| crystal | space group | system | method | remark | result | observed |
|---|---|---|---|---|---|---|
| Al3 As1 In1 Sb3 | R3m, No. 160 | - | LAK | - | harmonic mean of the directional hole effective masses 0.193 m₀ | - |
| C8H16N2O8S2 | P-1, No. 2 | - | HSE06+BSE | - | binding energy E_b of the lowest-energy direct exciton 2.931 eV | - |
| Au1 Co2 Sn1 | P4/mmm, No. 123 | (100)-plane biaxial strain: +2% | LDA | - | N(E) within ~0.2 eV of E_F 0.958 states/eV per atom; average v_F 1.812 10⁵ m/s; spin polarization ratio near the Fermi energy -62.16 %; largest atomic spin magnetic moment 0.614 μB; ΔE vs. the undeformed cell 9.906 meV per atom; mean in-plane stress σ_∥ (positive = tensile) 5.648 GPa | - |
| Au1 Ca1 Ga1 La1 | P42/mmc, No. 131 | - | PBEsol | - | N(E) within ~0.4 eV of E_F 0.647 states/eV per atom | - |
| Ag2 As1 F5 O1 | Imm2, No. 44 | (001)-plane biaxial strain: -2% | DD-RSH-CAM | - | optical reflectivity at a wavelength of 589 nm 2.985 %; index of refraction n for 589 nm light 1.418; absorption index k at 589 nm 0.000; index of refraction n for 193 nm light 1.524; absorption index k at 193 nm 0.004 | - |
| Br1 Cr2 I1 Te2 | Pmm2, No. 25 | spins antiparallel between neighbouring (010) planes | HSE06 | - | calculated energy gap 0.00 eV | - |
| Ag3 Al1 Ni3 | R3m, No. 160 | - | vdW-DF2 | - | N(E) within ~0.2 eV of E_F 0.649 states/eV per atom; spin polarization ratio near the Fermi energy -9.39 %; largest atomic spin magnetic moment 0.202 μB | - |
| Hg1 Pb4 S5 | R-3m, No. 166 | - | MACE-MPA-0 (machine-learned potential) | - | enthalpy of formation -0.42 eV per atom | - |
| As5 S3 Sb1 Se6 | Cm, No. 8 | uniaxial [100] strain of +3%, laterally clamped | LMBJ | - | calculated lowest direct bandgap 0.913 eV | - |
| Au1 Rb1 Se1 | Cmcm, No. 63 | (001)-plane biaxial strain: +2% | PBEsol | without LO-TO splitting | highest Γ-point phonon frequency 236 cm⁻¹ | - |
| CaRhCl6 | R-3 | - | SevenNet-l3i5 (machine-learned potential) | - | lowest zone-centre optic mode frequency (negative when imaginary) 79.93 cm⁻¹ | - |
| C10H10F6IN2P | C2/m, No. 12 | - | SevenNet-0+D3(BJ) (machine-learned potential) | without LO-TO splitting | highest Γ-point phonon frequency 3220 cm⁻¹ | - |
| Al1 Se1 | - | 2D sheet, isotropic in-plane strain of -1% | rev-vdW-DF2 | - | EA 4.03 eV | - |
| Cu2InBSe4 | Fmm2 | - | r2SCAN0 | - | 50th-percentile optical transition energy 6.174 eV | - |
| Ag1 Cl1 Sr1 Te1 | P4/nmm, No. 129 | - | TPSS | - | enthalpy of formation -1.40 eV per atom | - |
| Hg3 S1 Te3 Zn1 | R3m, No. 160 | +3.6% shear deformation between [11-20] and [0001] | HSE06 | - | calculated energy gap 0.52 eV | - |
| Co1 Ni1 Rh6 | I4/mmm, No. 139 | - | PET-OMat-S (machine-learned potential) | - | cell volume per atom 13.4 Å³ per atom | - |
| ZrTi2PtSi4 | Pm | - | r2SCAN+rVV10 | - | N(E) within ~0.2 eV of E_F 0.456 states/eV per atom | - |
| Br2 Cd1 O2 Sn2 | C2/m, No. 12 | - | LDA | doubtful | harmonic mean of the directional hole effective masses 0.829 m₀ | - |
| Al4 As1 P1 Sb2 | Cm, No. 8 | +3% strain applied along the [001] axis | r2SCAN | - | cell volume per atom 25.7 Å³ per atom | - |
| Ti | Fm-3m | - | PET-OMat-S (machine-learned potential) | - | aggregate compressional wave velocity V_P 5.333 km/s; speed of sound (shear waves, polycrystal) 2.727 km/s; elastic Debye temperature θ_D 352.1 K | Ti (P63/mmc): transverse speed of sound 3.12 km/s (at room temperature), Debye temperature 425 K (calorimetric, from low-temperature specific heat, critically selected value); Ti (phase not stated): longitudinal speed of sound 6070 m/s, or 6.07 km/s (polycrystal, 293 K, isotropic, unbounded solid) |
| Sr2Rh2GeSi | P4mm | -3% biaxial strain in the (001) plane, other dimensions held | MS2 | - | calculated energy gap 0.00 eV | - |
| Ag1 Ge3 Sr1 | I4mm, No. 107 | - | HSE06 | without LO-TO splitting | highest Γ-point phonon frequency 218 cm⁻¹ | - |
| Ag3 La4 Pd1 | Pmm2, No. 25 | - | vdW-DF2 | doubtful: it includes the strain energy of another functional's geometry | enthalpy of formation -0.44 eV per atom | - |
| Cu1 Ge2 Sr1 Zn1 | I-4m2, No. 119 | - | HSE12 | - | stiffness matrix element C33 134.6 GPa; stiffness matrix element C44 59.06 GPa; VRH Poisson's ratio 0.202; aggregate compressional wave velocity V_P 4.719 km/s; speed of sound (shear waves, polycrystal) 2.885 km/s; elastic Debye temperature θ_D 352.6 K | - |
| Nb2ZrSeTe5 | P3m1 | +1.2% biaxial strain in the (0001) plane | rev-vdW-DF2 | - | N(E) within ~0.2 eV of E_F 0.672 states/eV per atom; ΔE vs. the undeformed cell 2.610 meV per atom; mean in-plane stress σ_∥ (positive = tensile) 1.265 GPa | - |
| CoAl2 | I4/mmm | - | MACE-MPA-0 (machine-learned potential) | - | Hill shear modulus 60.86 GPa; isotropic Young's modulus in the Voigt–Reuss–Hill (VRH) scheme 161.5 GPa; stiffness matrix element C11 179.6 GPa; stiffness matrix element C12 153.2 GPa; stiffness matrix element C13 128.2 GPa; stiffness matrix element C33 223.8 GPa | - |
| Mg5 Sc3 | I4/mmm, No. 139 | - | HSE06 | - | cell volume per atom 23.0 Å³ per atom | - |
| rock-salt LaS | Fm-3m, No. 225 | - | r2SCAN+rVV10 | - | cell volume per atom 25.2 Å³ per atom | volume 24.24 Å³/atom (diffraction) |
| La2Ru3CoAl4 | P-4m2 | - | PBEsol | - | bulk elastic modulus 109 GPa | - |
| TlMgBiI6 | P312 | - | HSE06 | - | enthalpy of formation -0.86 eV per atom | - |
| Ga2 Nb3 | P4/mbm, No. 127 | - | r2SCAN+SOC | doubtful: it includes the strain energy of another functional's geometry | enthalpy of formation -0.45 eV per atom | - |